Simulation summary

formula; space group; system; theory; remark; bulk modulus [GPa]; experimental value
NaTl-type LiGa; -; -; r2SCAN; -; 51; -
ordered W0.5Mo0.5GeSi; #99; -; MACE-MPA-0 (machine-learned potential); -; 203; -
NaSrSb; #189; -; PBEsol; -; 31; -
metallic lead (Pb); #225; external pressure of 4 GPa; PBEsol; -; 66; Pb (Fm-3m) at ambient pressure: bulk modulus 43 GPa (298 K, isothermal)
ZnTe; F-43m; -; PBEsol; -; 52; bulk modulus 51 GPa (cubic ZnS type, mean cation polyhedral modulus, equals crystal's by symmetry)
WMoC; #156; -; PBEsol; -; 314; -
rock-salt calcium monoselenide; #225; -; PBEsol; -; 52; bulk modulus 51 GPa (equation of state)
CaAl2C2; #164; -; PBEsol; -; 130; -
Hg4Te3S; P-43m; -; PBEsol; -; 45; -
Ti2PtAl; #139; -; EAM (force field); doubtful: it relaxed to a cell whose proportions differ from the given one's by over 8%; 123; -
ordered RbI0.5Br0.5; #123; -; PBEsol; -; 12; -
M'-YTaO4; P2/c; -; PBEsol; -; 156; -